CsRbAgSb (Ama2, orthorhombic), +3% (001) biaxial strain, out-of-plane dimension fixed by GW (G0W0@HSE06) -> calculated band gap Eg 1.99 eV
ordered HgSe₀.₈Te₀.₂ (R3m, rhombohedral) by SevenNet-0 (machine-learned potential) -> lowest q = 0 optical phonon frequency ν_opt (minus sign if imaginary) 13.85 1/cm
K2Ag2ThS4 (C2/m), +1.6% uniaxial strain along [100] by B3PW91 -> calculated band gap Eg 2.84 eV
CsRb₂RhF₆ (R-3, rhombohedral) by DFT-r2SCAN (remark: doubtful) -> conduction-band effective mass 3.48 m₀
In₃Al₂GaP₆ (C2/m, monoclinic) by DFT (LDA) -> density of states N(E) averaged over approximately EF ± 0.4 eV 0.462 states/eV per atom
MgY₃Ga₂ (P4/mmm, tetragonal) by MS-B86bl -> density of states N(E) averaged over approximately EF ± 0.4 eV 0.645 states/eV per atom
Ir₂CuAl (P4mm, tetragonal) by DFT-PBEsol -> density of states N(E) averaged over approximately EF ± 0.2 eV 0.747 states/eV per atom, average electron speed at the Fermi level 3.611 10⁵ m/s, Hill shear modulus 100.5 GPa, modulus of elasticity (Hill average) 265.5 GPa, elastic stiffness coefficient c11 342.8 GPa, elastic stiffness coefficient c12 184.4 GPa
Zr₂Al (I4/mcm, tetragonal), in the Zr₂Si lattice by AM05 -> density of states N(E) averaged over approximately EF ± 0.2 eV 0.992 states/eV per atom
CsK₂BiF₆ (R3, rhombohedral), under 6 GPa pressure by DFT-r2SCAN -> dilatation ΔV/V -17.89 %
B₄PAs₂Sb (Pmm2, orthorhombic), +0.5% (100) biaxial strain by DFT-PBEsol -> average volume per atom 14.2 Å^3/atom
InGa₃P₂As₂ (P3m1, trigonal) by GFN1-xTB (tight binding) (remark: without LO-TO splitting) -> top zone-centre optical mode 352 1/cm
CsAgBr2 (R-3m) by PET-OMAD-S (machine-learned potential) -> elastic stiffness coefficient c11 25.43 GPa, elastic stiffness coefficient c12 27.27 GPa, elastic stiffness coefficient c13 21.56 GPa, elastic stiffness coefficient c33 38.59 GPa, elastic stiffness coefficient c44 12.15 GPa
Ag₂ZnSiSTe₃ (Cm, monoclinic) by DFT-r2SCAN -> formation energy -0.28 eV per atom
Hf3SnO8 (I-42m), +1.2% biaxial strain in the (001) plane by r²SCAN+D3(BJ)-ATM -> ε(0) 117.3; vs experiment: unstrained Hf3SnO8 (alloy, Pbcn): static permittivity = 13 (dielectric measurement)
LuRuIrGa2 (I-4m2) by PET-OMat-S (machine-learned potential) -> formation energy -0.51 eV per atom
BaMgRh₂N₂ (P4/mmm, tetragonal) by HSE12s -> lowest q = 0 optical phonon frequency ν_opt (minus sign if imaginary) -121.1 1/cm
LiAuH2 (R-3m), -2% uniaxial strain along [11-20] by DFT (LDA) -> average volume per atom 9.7 Å^3/atom
Pt₅Ag (P4/mmm, tetragonal) by vdW-DF-C09 (remark: without LO-TO splitting) -> top zone-centre optical mode 195 1/cm
Rb₂BaSnI₆ (R3, rhombohedral) by DFT-PBEsol (remark: doubtful) -> directional harmonic mean hole mass ⟨1/mh*⟩⁻¹ 1.171 m₀
Cu₂ZnI₄ (I-42m, tetragonal) by GFN1-xTB (tight binding) -> lowest q = 0 optical phonon frequency ν_opt (minus sign if imaginary) 54.98 1/cm
ordered Ta₀.₅Nb₁.₅Ni (Amm2, orthorhombic), -2.4% (100) biaxial strain by DFT-r2SCAN -> a-axis lattice constant 3.710 angstrom, unit cell dimension b 4.100 angstrom, cell length c 12.03 angstrom, mass density 10.47 g/cc, mean nearest-neighbor separation 2.613 angstrom, shortest bond length from Ni to its first coordination sphere 2.603 angstrom
oxide argyrodite Li₆PO₅Br by BLYP (remark: doubtful: it includes the strain energy of another functional's geometry) -> formation energy -2.29 eV per atom
ZrTiGe (I4/mmm, tetragonal) by DFT-HSE06 -> average volume per atom 17.9 Å^3/atom
Y3HfZn4 (P4/mmm) by DFT-PBEsol -> electron-phonon resistivity at 300 K 90.9 μΩ-cm